{"compound": "ThNi2Ge2 (thorium nickel germanide)", "space_group": "I4/mmm", "system": "ε_biax = +1.5% in the (001) plane", "method": "AM05", "density of states within about 0.2 eV of the Fermi level [states/eV per atom]": 0.527, "energy relative to the unstrained cell [meV/atom]": 5.286, "mean in-plane stress, positive in tension [GPa]": 3.374}
{"compound": "Fe3Ni2 intermetallic", "space_group": "Fmmm", "system": "ε_biax = -0.5% in the (001) plane", "method": "rSCAN", "computed band gap [eV]": 0.00}
{"compound": "NaHgVO4 (sodium mercury vanadium oxide)", "space_group": "Cmcm", "method": "r2SCAN", "net moment [μB/atom]": 0.00}
{"compound": "GaSb2 (gallium antimonide)", "space_group": "Pa-3", "method": "r2SCAN", "remark": "doubtful", "density of states within about 0.4 eV of the Fermi level [states/eV per atom]": 0.564}
{"compound": "PdAg3 intermetallic", "space_group": "I4/mmm", "system": "uniaxial [001] strain of +3%", "method": "PBE", "lattice constant a [Å]": 4.071, "lattice constant c [Å]": 8.299, "density [g/cm³]": 10.38, "mean distance to the nearest neighbour [Å]": 2.878, "shortest distance from Ag to its first shell of neighbours [Å]": 2.878, "longest distance from Ag to its first shell of neighbours [Å]": 2.906}
{"compound": "TiVC2", "space_group": "R-3m", "method": "LAK", "energy of formation [eV/atom]": -0.73}
{"compound": "2H-WSe2", "system": "ε_biax = +1.2% in the (0001) plane", "method": "PBE+D3(BJ)", "computed smallest direct gap [eV]": 1.415, "expt.": "WSe2 (P63/mmc): smallest direct gap = 1.69 eV (as the energy of the A exciton, extrapolated to 0 K, by reflectance contrast spectroscopy, on a flake 20 nm thick)"}
{"compound": "Mg6ZnSe7", "space_group": "R-3m", "method": "PBE", "hole mass (harmonic mean over directions) [m_e]": 0.670}
{"compound": "BiSbSe3", "system": "2D form", "method": "PBE+D3(BJ)", "hole mass (harmonic mean over directions) [m_e]": 0.658}
{"compound": "Ga2YN3 (gallium yttrium nitride)", "space_group": "Immm", "method": "r2SCAN", "computed band gap [eV]": 1.36}
{"compound": "Mg2CdZn2Se5 (magnesium cadmium zinc selenide)", "space_group": "R3m", "method": "MACE-MPA-0 (machine-learned potential)", "lowest optical phonon at the zone centre (negative if imaginary) [cm⁻¹]": 28.37}
{"compound": "AlScSi2O7", "space_group": "C2", "method": "SevenNet-0 (machine-learned potential)", "energy of formation [eV/atom]": -3.03}